DFT results

phonons alone in r2SCAN, at 300 K run on Li3AgGa [P21/m] finished: electronic mean free path ℓ at room temperature from r²SCAN, with any spin–orbit coupling correction included = 10.3 nm, phonon-limited electrical resistivity at room temperature = 17.75 micro-ohm cm
DFT-r2SCAN run on LiMn3O6 [C2/m] finished: calculated E_gap = 1.19 eV
DFT-r2SCAN run on Ta6AgAu [Pm-3] finished: net magnetic moment μ = 0.09 μB/atom
DFT-r2SCAN run on Sr7TiN6 [Pbcn] finished: calculated density = 4.63 g/cm³, signed distance to the hull of all other phases (positive above) = -1 meV atom⁻¹, energy of cohesion = 4.26 eV per atom
r2SCANh run on calcium tin oxide (CaSnO3) [R-3] finished: high-frequency relative permittivity = 3.44, min ω_opt(Γ) = 161 cm-1, highest Γ-point phonon frequency including LO–TO splitting = 665 cm-1
DFT-HSE06 run on HgCd2S3 [Cc] finished: calculated minimum direct energy gap = 1.49 eV
DFT-HSE06 run on NaY(SeO3)2 [Pna21] finished: calculated minimum direct energy gap = 5.69 eV, calculated electronic band gap E_g with SOC included = 5.68 eV
DFT-r2SCAN run on Ba2SrWO6 [C2/m] finished: calculated density = 6.73 g/cm³, signed distance to the hull of all other phases (positive above) = -37 meV atom⁻¹, energy of cohesion = 6.08 eV per atom
DFT-r2SCAN run on perovskite CaRhO3 [Pnma] finished: average interband ε_2 from 800 to 2500 nm = 6.0, average C_abs/V of a small sphere in water (λ = 700–1350 nm) = 4.8 μm² per μm³, average C_abs/V of a small sphere in water (λ = 400–700 nm) = 19.8 μm² per μm³
HSE06, of the electrons alone, at long wavelengths run on vanadia (V2O5) [Pmmn] finished: real part of the refractive index = 1.992, linear birefringence = 0.451; vs measured: refractive index = 2.42
B3LYP run on barium tellurite (BaTeO3) [P2_1/m] finished: formation energy per atom = -2.03 eV per atom
a thermal average over PBEsol's bands (fitted to HSE06's, with spin-orbit coupling) run on AlSbO3 [R3m] finished: electron conductivity effective mass (HSE06) = 0.443 m₀
G0W0 from r2SCAN, with spin-orbit coupling where it matters, averaged at 300 K, over all directions run on CdHfO3 [Pnma] finished: ⟨m_h*⟩ (G₀W₀) = 3.86 m₀
r2SCAN+U run on Ni3(PO4)2 [Cmce] finished: V/N = 9.7 Å³ per atom; vs measured: Ni3(PO4)2 (P21/c): volume = 10.65 Å³/atom (diffraction)
DFT-r2SCAN run on NaCaBe2(BO3)2F [Cc] finished: ε_∞ (r2SCAN) = 2.55
HSE06, of the electrons alone, at long wavelengths run on Ba3Y4O9 [R3] finished: linear birefringence = 0.010, real part of the refractive index = 1.922